1. SnWS2Te2 (space group P-6m2): HSE calculated band gap 0.0 eV
2. HfTiZr6 (space group Cmmm, No. 65): HSE calculated band gap 0.0 eV
3. BaRh2B2 (space group I4/mmm, No. 139): HSE calculated band gap 0.0 eV
4. CaAsPN4 (space group Cc, No. 9): HSE calculated band gap 4.5 eV
5. Ge2SiN4 (space group Imma, No. 74), -2.25% equibiaxial strain in (001): AK13 calculated band gap 3.3 eV
6. BaMg2As2 (space group Fddd, No. 70): r²SCAN calculated band gap 1.2 eV
7. NiCoGe2Si2 (space group R3m, No. 160): HSE calculated band gap 0.0 eV
8. post-perovskite CaPtO3: DD-r2SCANH calculated band gap 2.9 eV
9. TiNb2Si2C5 (space group R3m), on the lattice of HfNb2Si2C5: r2SCAN-L calculated band gap 0.0 eV
10. barium metastannate (space group Cmmm, No. 65), cell parameters taken from BaTiO3: HSE calculated band gap 3.6 eV; vs experiment: BaSnO3 (phase not stated): band gap = 2.99 eV (single crystal, 297 K, indirect, undoped, extrapolated absorption edge, optical absorption)
11. tetragonal tungstia (space group P4/nmm, No. 129), +4.5% shear deformation between [001] and [110]: HSE calculated band gap 1.8 eV; vs experiment: unstrained WO3 (phase not stated): band gap = 2.7 eV (indirect, approximate)
12. ZrSSe (space group P3m1, No. 156), pressurized to 4.5 GPa: TASK calculated band gap 0.8 eV; vs experiment: ZrSSe (alloy, P-3m1) at ambient pressure: band gap = 1.32 eV (optical absorption)
13. ScPdCu4 (space group F-43m, No. 216): HSE calculated band gap 0.0 eV
14. Hf2PtTe6 (space group P-3m1): HISS calculated band gap 0.0 eV
15. Mg2Pd (space group I4/mcm, No. 140): N12-SX calculated band gap 0.0 eV
16. AgGa3As2Se2 (space group P-4m2): HSE calculated band gap 0.9 eV